HSE06 gives La$_{2}$PbO$_{5}$ (space group Pbam, orthorhombic) a ΔH$_{f}$ of -2.50 eV/atom.
PET-OMat-S (machine-learned potential) gives Mg$_{3}$Ir$_{2}$PtIn$_{3}$ (space group P$\bar{6}$2m, hexagonal) a ΔH$_{f}$ of -0.36 eV/atom.
r2SCAN+rVV10 predicts that CoPt$_{2}$Cu$_{4}$ (space group Immm, orthorhombic) (remark: doubtful: it includes the strain energy of another functional's geometry) has a ΔH$_{f}$ of -0.06 eV/atom.
PBEsol predicts that Ba$_{2}$AgAuAs$_{2}$ (space group P$\bar{6}$m2, hexagonal) has a ΔH$_{f}$ of -0.88 eV/atom.
PBEsol gives RuPt$_{8}$ (space group I4/mmm, tetragonal) a ΔH$_{f}$ of 0.02 eV/atom.
When CsBF4 (Pnma) is measured, the formation enthalpy is -1888 kJ/mol (298.15 K, National Bureau of Standards critical evaluation of thermochemical measurements). vdW-DF3-opt1 predicts that CsBF$_{4}$ (space group Pnma, orthorhombic) (remark: doubtful: it includes the strain energy of another functional's geometry) has a ΔH$_{f}$ of -3.20 eV/atom.
MACE-MPA-0 (machine-learned potential) gives In$_{5}$ScN$_{6}$ (space group Pmm2, orthorhombic) a ΔH$_{f}$ of -0.22 eV/atom.
HSE06 gives MgCuAs (space group P6$_{3}$mc, hexagonal) (remark: doubtful: it includes the strain energy of another functional's geometry) a ΔH$_{f}$ of -0.45 eV/atom.